DFT results

We ran GGA-PBEsol on InGa3As2Sb2 (space group Pm) (-3% biaxial strain in the (001) plane, other dimensions held) and found that its ⟨d$_{NN}$⟩ is 2.476 Å, its minimum distance from Sb to its nearest neighbors is 2.569 Å and its maximum first-shell bond length around antimony is 2.741 Å.

When N1 Ti1 is calculated with GGA-PBE, the E$_{f}$ is -1.74 eV/atom. When it is measured, the formation enthalpy is -338.1 kJ/mol (298 K).

When Mg2SnGeO6 (space group R3) is calculated with r2SCAN meta-GGA, the m$_{h}$* (harmonic average over directions) is 2.049 m0.

We ran LDA (VWN) on CePd2Si2 (space group I4/mmm) and found that its Fermi-level density of states is 1.129 states/eV per atom and its highest spin moment of any atom is 0.064 μB. Measurements on it find an ordered moment of 0.62 μB (ThCr2Si2-type tetragonal, for Ce, neutron diffraction).

When W2CSi (space group R-3m) is calculated with GGA-PBEsol, the electronic density of states near the Fermi level (within about 0.2 eV) is 0.617 states/eV per atom and the mean Fermi velocity ⟨v$_{F}$⟩ is 5.150 10⁵ m/s.

When orthorhombic MgGeN$_{2}$ (under biaxial strain of -2.25% in the (001) plane) is calculated with GGA-PBE, the wavenumber of the lowest-lying optical phonon at the Brillouin zone centre (negative if imaginary) is 152.0 cm⁻¹, the direction-averaged optical dielectric constant is 4.943 and the mean long-wavelength refractive index is 2.223.

When Sn (space group Fm-3m) is calculated with DFT-LDA, the average volume per atom is 26.1 A^3/atom. In experiments on Sn (I41/amd), the volume is 27.06 Å³/atom (298 K, diffraction).

We ran SevenNet-0 (machine-learned potential) on Al2 Lu1 O6 Y1 (space group Pmma) and found that its E$_{f}$ is -3.33 eV/atom.